crystal & symmetry & functional & average volume per atom [Å^3/atom] & observed \\
\hline
Bi$_2$Se$_3$ (bismuth(III) selenide) & P2$_1$/m & PET-OMat-S (machine-learned potential) & 32.8 & Bi2Se3 (R-3m): volume 28.38 Å³/atom (diffraction) \\